Calculated properties

When h-boron nitride (-1.5% [1-100] uniaxial strain) is calculated with optB88-vdW, the average volume per atom is 8.9 Å³ per atom. In the lab, unstrained BN (P63/mmc) shows a volume of 9.04 Å³/atom (diffraction). When α-magnesium metal (relaxed from hcp) is calculated with GGA-PBEsol, the average volume per atom is 22.5 Å³ per atom. In the lab, it shows a volume of 23.79 Å³/atom (diffraction). When SnMg (Fm-3m) is calculated with LDA, the average volume per atom is 25.4 Å³ per atom. We ran LDA on vacancy-ordered double perovskite cesium hexaiodozirconate and found that its average volume per atom is 39.7 Å³ per atom.